AlB2-type scandium diboride by r2SCAN → volume 10.1 Å³/atom; vs expt.: volume 10.08 Å³/atom (diffraction)
NiCoFe$_{2}$ [Pmmm], uniaxially strained by +0.5% along [010] by EAM (force field) → volume 11.4 Å³/atom
WMoO6 [P21] by PBEsol → volume 13.9 Å³/atom
Al$_{3}$Cu$_{2}$ [P-3m1], (0001)-plane biaxial strain: +0.8% by EAM (force field) → volume 16.1 Å³/atom